DFT results

CsSnCl3 (I4/mcm) was studied in r2SCAN, where its cell volume per atom equals 34 Å3/atom. In the lab, CsSnCl3 (Pm-3m) shows a volume of 33.35 Å³/atom (diffraction). Pb3SrTe4 (Cmmm) was studied in HLE17 (remark: doubtful), where its reciprocal of the direction-averaged inverse hole effective mass equals 0.215 m_e. Within PBEsol+D3(BJ), CaLiN (P42/mmc) is found to have a calculated electronic band gap of 1.3 eV. NiMn3 (Pm-3m) was studied in MEAM (force field) (remark: without LO-TO splitting), where its maximum zone-center phonon frequency (no LO-TO splitting) equals 232 cm⁻¹. AlIn3P2As2 (Amm2) (+1.5% uniaxial strain along [001], other dimensions held) was studied in HSE06, where its calculated electronic band gap equals 1.2 eV. Within PBEsol, ZnNaCsS2 (I-4m2) is found to have a reciprocal of the direction-averaged inverse hole effective mass of 0.824 m_e, a polycrystalline shear modulus in the Voigt-Reuss-Hill approximation of 15.32 GPa, an E_VRH of 38.85 GPa, a C11 of 56.26 GPa and a C12 of 22.28 GPa. V2TiC (Cmcm) was studied in LAK, where its density of states N(E) averaged over approximately EF ± 0.2 eV equals 0.617 states/eV per atom. CaYAu2Zn2 (C2/m) was studied in optB88-vdW, where its calculated electronic band gap equals 0.0 eV. CrTa4 (I4/m) was studied in PBEsol+DMFT, where its max. long-lived d moment (PM state) equals 0.200 Bohr magnetons, its largest equal-time local magnetic moment of any d shell equals 1.868 Bohr magnetons and its quasiparticle mass enhancement equals 1.054. wurtzite BAs (-4.5% uniaxial strain along [0001]) was studied in CHGNet 0.3.0 (machine-learned potential), where its strain energy equals 14.06 meV atom⁻¹ and its uniaxial tensile stress (negative in compression) equals -7.103 GPa. GaBNAs (P-6m2) (-2% biaxial strain in the (0001) plane) was studied in rev-vdW-DF2, where its strain energy equals 21.76 meV atom⁻¹ and its average of the two in-plane principal stresses (tension taken as positive) equals -11.19 GPa. CoWZrSi2 (I-4m2) was studied in PBEsol+SOC, where its magnetic moment equals 0.3 μ_B/atom. Within PBEsol, CoAuIn4 (P4/mmm) (remark: without LO-TO splitting) is found to have a maximum zone-center phonon frequency (no LO-TO splitting) of 197 cm⁻¹. half-Heusler ScAuSn (F-43m) was studied in HSE12, where its calculated electronic band gap equals 0.4 eV. MgZrIrCo (F-43m) was studied in MS2, where its density of states N(E) averaged over approximately EF ± 0.2 eV equals 0.225 states/eV per atom and its Fermi velocity averaged over the Fermi surface equals 2.990 10⁵ m/s. Within r2SCAN, CdMg3SSeTe2 (Cm) (at 3 GPa) is found to have a cell volume per atom of 28 Å3/atom. Within PET-OMat-S+D3(BJ) (machine-learned potential), TiRb2Cl4Br2 (I4/mmm) (+2.4% biaxial strain in the (001) plane, other dimensions held) (remark: without LO-TO splitting) is found to have a maximum zone-center phonon frequency (no LO-TO splitting) of 319 cm⁻¹. Al2InN3 (P3m1) (at 4.5 GPa) was studied in PBEsol, where its cell volume per atom equals 12 Å3/atom. Within r2SCAN, AlAgZr2 (P4/mmm) is found to have an a-axis length of 3.055 angstrom, a lattice parameter c of 8.294 angstrom, a ρ of 6.806 g cm⁻³ and an average nearest-neighbour interatomic distance of 2.978 angstrom. ordered BaSe0.25Te0.75 (Pmmm) (at 6 GPa) was studied in LDA, where its cell volume per atom equals 35 Å3/atom. YK2O6I (Fm-3m) (+1% biaxial strain in the (001) plane) was studied in r²SCAN+rVV10, where its cell volume per atom equals 14 Å3/atom. VYO4 (P4/nbm) was studied in rev-vdW-DF2+U, where its calculated electronic band gap equals 2.5 eV. In experiments on VYO4 (I41/amd), the optical gap is 4.0 eV (approximate absorption edge). Within r2SCAN, Mg3BaO4 (Pm-3m) (remark: doubtful) is found to have a reciprocal of the direction-averaged inverse hole effective mass of 0.630 m_e. Within LDA, VLiTe2 (P63/mmc) (+1% biaxial strain in the (0001) plane) (remark: without LO-TO splitting) is found to have a maximum zone-center phonon frequency (no LO-TO splitting) of 341 cm⁻¹.